DFT results

DFT (PBE) gives ordered Zr0.5Ti0.5Si in P21/m (ε_biax = -1% in the (100) plane) a longest center-to-vertex distance in the Ti coordination polyhedron of 2.875 Å and an out-of-plane strain normal to (100) of 0.528 %.
PET-OMAD-S (machine-learned potential) predicts that CdAl2Se2Te2 in P1 has a heat of formation of -0.54 eV/atom.
DFT (PBEsol) gives the potassium tantalum niobium oxide K2TaNbO6 in P4/mmm (remark: doubtful) a direction-averaged hole mass mh (harmonic mean) of 1.455 m₀.
In the lab, BaRuO3 (R-3m) shows a volume of 13.78 Å³/atom (diffraction). SevenNet-l3i5 (machine-learned potential) predicts that cubic barium ruthenate has an atomic volume of 13.4 Å^3/atom.
r2SCAN+rVV10 predicts that HfPI in P3m1 has an electron effective mass m* of 0.74 m₀.
rev-vdW-DF2 gives Fe3Cu3SSe5 in P3m1 (ε_biax = +1% in the (0001) plane) a DOS within ~0.4 eV of EF of 0.739 states/eV per atom, a spin polarisation of the electronic states near the Fermi level of -24.06 %, a largest on-site spin moment of 3.054 Bohr magnetons, a ΔE vs. the undeformed cell of 1.511 meV per atom and an average of the two in-plane principal stresses (tension taken as positive) of 1.325 GPa.
In the lab, unstrained C (diamond, Fd-3m) shows a highest zone-centre phonon of 1332 cm⁻¹ (single crystal, Raman). DFT-LDA gives carbon in Fd-3m (ε_biax = +2% in the (001) plane) (remark: without LO-TO splitting) a highest-frequency Γ mode without LO–TO splitting of 1303 1/cm.
DFT (PBE) predicts that B1 lithium chloride (remark: doubtful) has a direction-averaged hole mass mh (harmonic mean) of 1.161 m₀.
DFT (PBEsol) predicts that a sheet of CdI2 has an ionization potential (IP) of 6.29 eV.
DFT (PBE) gives ordered InP0.75Sb0.25 in P3m1 an elastic stiffness constant C44 of 21.25 GPa.
PBE+D3(BJ) predicts that Al2Ag2SSe3 in P3m1 has a heat of formation of -0.38 eV/atom.
Measurements on GaN (2H, P63mc) find a band gap of 3.39 eV (300 K). GW (G0W0 from PBE) predicts that gallium(III) nitride in P63/mmc has a calculated energy gap of 2.32 eV.